Computed values

| Formula | Space group | System | Method | Result | observed |
|---|---|---|---|---|---|
| ε1-Cu3Ge | Pmmn | -1% uniaxial strain along [100] | r²SCAN | a-axis lattice constant 4.137 Å; b 5.257 Å; unit-cell edge length c 4.541 Å; volumetric mass density 8.852 g/cc; average nearest-neighbor distance ⟨dNN⟩ 2.556 Å; shortest Cu–neighbor distance in the first coordination shell 2.549 Å | Cu3Ge (Pmmn): a = 4.2 Å (on the paper's own axes) |
| tetragonal FeIrSi2Y | I-4m2, no. 119 | - | r²SCAN | a-axis lattice constant 4.019 Å; unit-cell edge length c 9.689 Å; volumetric mass density 8.342 g/cc; average nearest-neighbor distance ⟨dNN⟩ 2.483 Å; shortest Y–neighbor distance in the first coordination shell 3.103 Å; maximum first-shell bond length around yttrium 3.147 Å | - |
| Ga2TeS | P4/mmm | at 1 GPa | r²SCAN | a-axis lattice constant 3.925 Å; unit-cell edge length c 5.561 Å; volumetric mass density 5.799 g/cc; average nearest-neighbor distance ⟨dNN⟩ 2.775 Å; shortest S–neighbor distance in the first coordination shell 2.775 Å; maximum first-shell bond length around sulfur 2.780 Å | - |
| hexagonal BMg2N3Zn | P63/mmc, no. 194 | -2.25% equibiaxial strain in (0001) | HSE06 | a-axis lattice constant 3.376 Å; unit-cell edge length c 16.62 Å; volumetric mass density 3.378 g/cc; average nearest-neighbor distance ⟨dNN⟩ 1.721 Å; shortest Mg–neighbor distance in the first coordination shell 2.076 Å; maximum first-shell bond length around magnesium 2.109 Å | - |
| ScGeTe4 | Cmc21 | - | r2SCAN+rVV10 | a-axis lattice constant 3.952 Å; b 16.07 Å; unit-cell edge length c 11.26 Å; volumetric mass density 5.832 g/cc; average nearest-neighbor distance ⟨dNN⟩ 2.738 Å; shortest Sc–neighbor distance in the first coordination shell 2.945 Å | - |
| tetragonal Co2Ga2IrMn2Pd | P-4m2, no. 115 | +1.2% equibiaxial strain in (001) | r²SCAN | a-axis lattice constant 4.261 Å; unit-cell edge length c 5.824 Å; volumetric mass density 10.46 g/cc; average nearest-neighbor distance ⟨dNN⟩ 2.576 Å; shortest Pd–neighbor distance in the first coordination shell 2.586 Å; maximum first-shell bond length around palladium 2.590 Å | - |
| trigonal ordered Hf0.8Ti0.2SSe | P3m1, no. 156 | -1% equibiaxial strain in (0001) | r2SCAN+D3(BJ) | a-axis lattice constant 3.617 Å; unit-cell edge length c 30.18 Å; volumetric mass density 6.396 g/cc; average nearest-neighbor distance ⟨dNN⟩ 2.560 Å; shortest Se–neighbor distance in the first coordination shell 2.592 Å; maximum first-shell bond length around selenium 2.652 Å | - |
| cubic cesium auride | Pm-3m, no. 221 | - | PBEsol | a-axis lattice constant 4.170 Å; volumetric mass density 7.556 g/cc; average nearest-neighbor distance ⟨dNN⟩ 3.611 Å; shortest Cs–neighbor distance in the first coordination shell 3.611 Å; maximum first-shell bond length around cesium 3.611 Å | a = 4.258 Å (293 K, diffraction), density 7.065 g/cm³ (CsCl type) |